DFT results

Ag2GeS3 (Cm, monoclinic); DFT-PBEsol; computed band gap 0.00 eV; vs lab value: Ag2GeS3 (Cmc21): band gap = 1.98 eV (optical absorption edge)
LaRu2GeP (I4mm, tetragonal), neutral native lanthanum interstitial, cell size N_atoms = 25; r2SCAN-L; density of states within about 0.4 eV of the Fermi level 0.418 states/eV per atom
Sc6Te3SeS2 (C2/m, monoclinic); DFT (r2SCAN); shortest distance between two atoms 2.571 Å
CsAgSe4 (P212121, orthorhombic); OFR2; computed band gap 1.25 eV; vs lab value: band gap = 1.63 eV (optical diffuse reflectance)
Ni(10-11) surface (R-3m, rhombohedral), 10.5 Å thick; HISS (remark: doubtful: the cells may be in different spin or electronic states, so their differences needn't come from the stated change); net magnetic moment 0.90 μB/atom
CdI2-type SiS2, substitutional tungsten impurity at the silicon site, substituted fraction x = 1/24; DFT (r2SCAN); net spin moment of the cell 2 μB; largest spin moment on one atom 0.973 μB
Li2PdTeO6 (R3, rhombohedral), substitutional bromine impurity at the tellurium site, substituted fraction x = 1/4; DFT-PBEsol; net spin moment of the cell 1 μB; largest spin moment on one atom 0.161 μB
NiCu2Al2(010) surface (Cm, monoclinic), 7.1 Å thick; r2SCAN+rVV10 (remark: doubtful); density of states within about 0.2 eV of the Fermi level 0.330 states/eV per atom
W3Mo3Al2 (R32, rhombohedral); EAM (force field); elastic constant C44 129.5 GPa; Poisson's ratio (Hill average) 0.317; longitudinal speed of sound in a polycrystal 6.098 km/s; transverse speed of sound in a polycrystal 3.156 km/s; elastic Debye temperature 412.8 K
CsHO (Cmc21, orthorhombic); hybrid DFT (HSE06); lattice constant a 4.402 Å; lattice constant b 11.70 Å; lattice constant c 4.511 Å; density 4.287 g/cm³; mean distance to the nearest neighbour 1.653 Å; mean distance from Cs to its 11 nearest neighbours 3.201 Å
YScCr2O8(100) surface (I-4m2, tetragonal), 10.4 Å thick; DFT (r2SCAN); net magnetic moment 0.17 μB/atom
CaAu2GaAl (P4/nmm); DFT-PBEsol; formation energy -0.63 eV/atom
MgIn6Sn2 (P-3m1, trigonal); DFT-PBEsol; formation energy -0.01 eV/atom
HfAuZn4 (P6/mmm, hexagonal); HISS; density of states within about 0.2 eV of the Fermi level 0.286 states/eV per atom
SnBiSbTe4, Pb substituting for Bi in a sheet, 1 in 4; DFT (r2SCAN); computed widest gap near the Fermi level 0.833 eV; computed gap between filled and empty levels 0.000 eV
TiPdGe (F-43m), neutral Ge-on-Ti antisite, 24-atom cell, from the pure elements; SCAN+rVV10 (remark: doubtful: it includes the strain energy of another functional's geometry); formation energy 2.46 eV